vdW-DF3-opt1 predicts that NaK3C4N4 (Fmm2) has a volume of 19.8 Å³/atom. HSE06 gives Ag3Na3Sb2 (R-3m) (+1% strain applied along the [0001] axis) a volume of 26.7 Å³/atom. PET-OMat-S (machine-learned potential) gives Cd2Ca2SiGe (Imma) a volume of 24.0 Å³/atom. GGA-PBEsol gives Re3Si4 (I4/mmm) (pressure: 8 GPa) a volume of 12.6 Å³/atom. PET-OMat-S (machine-learned potential) predicts that AlP2 (P6/mmm) has a volume of 16.2 Å³/atom. GGA-PBEsol gives ZrAg2K2S4 (C222) a volume of 25.4 Å³/atom. MS1 gives GaHg2NaS4 (I-42m) a volume of 24.8 Å³/atom. EAM (force field) gives AlNiFeTi (F-43m) a volume of 13.9 Å³/atom. LDA gives SnInSb (P3m1) (-0.75% strain applied along the [0001] axis) a volume of 27.8 Å³/atom. GGA-PBEsol predicts that monoclinic CaC2-III has a volume of 15.6 Å³/atom. When CaC2 (P-1) is measured, the volume is 16.32 Å³/atom (diffraction). r²SCAN gives SnNiCa (P4/nmm) a volume of 22.4 Å³/atom. r²SCAN+D3(BJ)-ATM predicts that Sn2HfSe6 (R-3) (pressure: 2 GPa) has a volume of 25.0 Å³/atom.